DFT results

Crystal; Space group; System; Method; Remark; Result; expt.
Ca3Si2B12; Cmmm; -; DFT-r2SCAN; -; theoretical band-gap energy 0.00 eV; -
LaRu3Be2; P6/mmm; -; DFT-r2SCAN; -; formation energy per atom -0.16 eV/atom; -
Fe2OCl4; P-1; -; r²SCAN+U; -; "largest atom-resolved magnetic moment 3.57 μB; magnetisation μ0M 0.00 T; magnetic energy difference ΔE = E_other − EFM (lowest-energy other order) -192 meV per magnetic atom"; -
ScPd6Be; P4/mmm; -; DFT-r2SCAN; -; total magnetic moment per atom 0.00 μ_B/atom; -
SrPd2AuZn2; Cmmm; -; DFT-r2SCAN; -; total magnetic moment per atom 0.00 μ_B/atom; -
SbPoCl; P63mc; -; DFT-HSE06; -; theoretical band-gap energy 0.78 eV; -
Fe3CrO6; C2/m; -; r²SCAN+U; -; average volume per atom 10.9 A^3/atom; -
RbAlSiS4; I-4; -; DFT-r2SCAN; -; formation energy per atom -1.25 eV/atom; -
CsNa2Bi; Fm-3m; -; r²SCAN+rVV10; -; formation energy per atom -0.49 eV/atom; -
NaSn; I41/acd; -; DFT-r2SCAN; -; average volume per atom 29.7 A^3/atom; volume 29.73 Å³/atom (diffraction)
TlAg2I3; P-4m2; -; DFT-HSE06; -; theoretical band-gap energy 2.71 eV; -
Cu2HgHfTe4; Pma2; -; HSEsol; -; total magnetic moment per atom 0.00 μ_B/atom; -
ScWO4; Pmc21; -; r²SCAN+U; -; "current spin polarization along the optimal direction 0.0 %; maximum altermagnetic splitting ΔE_max 0.00 eV; mean altermagnetic band splitting 0.000 eV; energy by which the lowest altermagnetic ordering is favored over its best non-AM competitor -0.3 meV per magnetic atom"; -
SrCaNCl; R-3m; -; r²SCAN+rVV10; -; total magnetic moment per atom 0.00 μ_B/atom; -
Li4Fe3O8; C2; element: Li; the filling of voids (a learned potential's choice of filling); -; lithium uptake in atoms per formula unit 1; -
iron(III) tellurate; P21; -; r²SCAN+rVV10; -; "calculated density 5.84 g/cm3; crystal binding energy relative to isolated atoms 4.72 eV/atom"; -
beta-tin(II) sulfide; Cmcm; -; DFT-HSE06; -; theoretical minimum direct band gap 1.03 eV; SnS (Pnma): smallest direct gap 1.23 eV (20 K, photoreflectance)
Nd4O4Se3; Amm2; -; r²SCAN+rVV10; -; "modulus of rigidity 33 GPa; Young modulus 89 GPa"; -
Mn2NiAl; P4/mmm; -; r²SCAN+rVV10; -; formation energy per atom -0.31 eV/atom; -
HfTi2N3Cl3; P2/c; -; r²SCAN+rVV10; -; total magnetic moment per atom 0.00 μ_B/atom; -
Cs3AuS2; R-3c; -; DFT-r2SCAN; -; "calculated density 4.49 g/cm3; formation energy ΔEcp relative to the most competing phases -65 meV per atom; crystal binding energy relative to isolated atoms 3.03 eV/atom"; -
rock-salt InAs; Fm-3m; -; DFT-PBE; -; average volume per atom 23.7 A^3/atom; InAs (F-43m): volume 27.79 Å³/atom (diffraction)
EuMg2F6; P4/mmm; -; DFT-r2SCAN; the magnetic order is undecided; "largest atom-resolved magnetic moment 6.84 μB; magnetisation μ0M 0.67 T; magnetic energy difference ΔE = E_other − EFM (lowest-energy other order) 0.0 meV per magnetic atom"; -
Y5Pb3; P63/mcm; -; DFT-r2SCAN; -; "calculated density 7.52 g/cm3; formation energy ΔEcp relative to the most competing phases -73 meV per atom; crystal binding energy relative to isolated atoms 4.38 eV/atom; total DOS at the Fermi energy 0.50 per eV per atom"; -